{"formula": "YB6", "sg": "Pm-3m", "case": "K substituting for Y, 1 in 4", "xc": "DFT-r2SCAN", "lattice constant a [angstrom]": 4.114, "average distance from the impurity site to the 24 nearest atoms [angstrom]": 3.018, "per-atom volume change ΔV/V0 [%]": 1.782}
{"formula": "Pd2P", "sg": "P31m", "case": "zinc incorporated on the palladium sublattice (11-fold site), 1 in 18", "xc": "DFT-PBEsol", "lattice constant a [angstrom]": 6.415, "unit cell dimension c [angstrom]": 3.568, "average distance from the impurity site to the 11 nearest atoms [angstrom]": 2.727, "per-atom volume change ΔV/V0 [%]": 0.735}
{"formula": "Cd2SSe", "sg": "Pmmn", "xc": "DFT-HSE06", "lattice constant a [angstrom]": 3.933, "b [angstrom]": 5.580, "unit cell dimension c [angstrom]": 7.883}
{"formula": "RhAsP", "sg": "P2_1", "xc": "DFT-r2SCAN", "lattice constant a [angstrom]": 5.932, "b [angstrom]": 5.954, "unit cell dimension c [angstrom]": 6.024, "density [g cm⁻³]": 7.106, "avg. NN distance rNN [angstrom]": 2.330, "β angle of the conventional unit cell [deg]": 113.5}
{"formula": "K3Cu3P2", "sg": "R-3m", "xc": "DFT-r2SCAN", "lattice constant a [angstrom]": 5.664, "unit cell dimension c [angstrom]": 19.95, "measured": "a = 5.72, c = 19.93 Å (diffraction)"}
{"formula": "alpha-molybdenum diboride", "case": "palladium incorporated on the molybdenum sublattice, 4.17% Pd", "xc": "DFT-r2SCAN", "lattice constant a [angstrom]": 3.034, "unit cell dimension c [angstrom]": 3.308, "average distance from the impurity site to the 12 nearest atoms [angstrom]": 2.434, "per-atom volume change ΔV/V0 [%]": 0.623}
{"formula": "VRuCoNi", "sg": "Pmmm", "case": "Ag substituting for Ru, 25% Ag", "xc": "DFT-r2SCAN", "remark": "doubtful", "lattice constant a [angstrom]": 3.639, "b [angstrom]": 3.642, "unit cell dimension c [angstrom]": 3.668, "average distance from the impurity site to the 12 nearest atoms [angstrom]": 2.627, "per-atom volume change ΔV/V0 [%]": 1.894}
{"formula": "WMoS3Se", "sg": "P-6m2", "case": "vanadium incorporated on the tungsten sublattice (site 2 of 2), 1 in 6", "xc": "r2SCAN+D3(BJ)", "lattice constant a [angstrom]": 3.201, "unit cell dimension c [angstrom]": 24.89, "average distance from the impurity site to the 6 nearest atoms [angstrom]": 2.362, "per-atom volume change ΔV/V0 [%]": -0.678}
{"formula": "Zn2GeO4 (zinc germanate)", "sg": "I4_1/amd", "xc": "DFT-r2SCAN", "lattice constant a [angstrom]": 5.899, "unit cell dimension c [angstrom]": 8.352}
{"formula": "Sr3Ag8In3", "sg": "C2/m", "case": "Zn substituting for In (next to 6 Ag and 2 In), 1 in 6", "xc": "DFT-r2SCAN", "lattice constant a [angstrom]": 10.94, "b [angstrom]": 14.05, "unit cell dimension c [angstrom]": 4.783, "average distance from the impurity site to the 8 nearest atoms [angstrom]": 2.967, "per-atom volume change ΔV/V0 [%]": -1.296}
{"formula": "In4Ga4As5Sb3", "sg": "Amm2", "case": "lead incorporated on the indium sublattice (next to 3 As and 1 Sb), 25% Pb", "xc": "DFT-r2SCAN", "lattice constant a [angstrom]": 4.320, "b [angstrom]": 8.632, "unit cell dimension c [angstrom]": 24.59, "average distance from the impurity site to the 4 nearest atoms [angstrom]": 2.824, "per-atom volume change ΔV/V0 [%]": 2.811}
{"formula": "BiSb2GaTe6", "sg": "P1", "case": "arsenic incorporated on the tellurium sublattice (site 2 of 6), 1 in 18", "xc": "rVV10", "remark": "doubtful: the cells may differ in a second way, such as a distortion that only some of them made, so their differences needn't come from the stated change", "lattice constant a [angstrom]": 4.337, "b [angstrom]": 7.540, "unit cell dimension c [angstrom]": 10.51, "average distance from the dopant site to its nearest neighbor [angstrom]": 2.516, "per-atom volume change ΔV/V0 [%]": -0.005}
{"formula": "CsCl-type PdIn", "case": "cadmium incorporated on the palladium sublattice, 1 in 16", "xc": "DFT-r2SCAN", "lattice constant a [angstrom]": 3.285, "average distance from the impurity site to the 8 nearest atoms [angstrom]": 2.945, "per-atom volume change ΔV/V0 [%]": 1.642}
{"formula": "KNaS", "sg": "P4/nmm", "xc": "DFT-r2SCAN", "lattice constant a [angstrom]": 4.571, "unit cell dimension c [angstrom]": 7.400}
{"formula": "Co3Cu", "sg": "P3m1", "case": "zinc incorporated on the copper sublattice (site 3 of 3), 16.7% Zn", "xc": "DFT-PBEsol", "lattice constant a [angstrom]": 2.467, "unit cell dimension c [angstrom]": 24.27, "average distance from the impurity site to the 12 nearest atoms [angstrom]": 2.519, "per-atom volume change ΔV/V0 [%]": 0.552}
{"formula": "Ta3Nb4CN6", "sg": "I4mm", "case": "oxygen incorporated on the nitrogen sublattice (site 3 of 6), 16.7% O", "xc": "DFT-r2SCAN", "lattice constant a [angstrom]": 3.069, "unit cell dimension c [angstrom]": 32.77, "average distance from the impurity site to the 6 nearest atoms [angstrom]": 2.396, "per-atom volume change ΔV/V0 [%]": 2.077}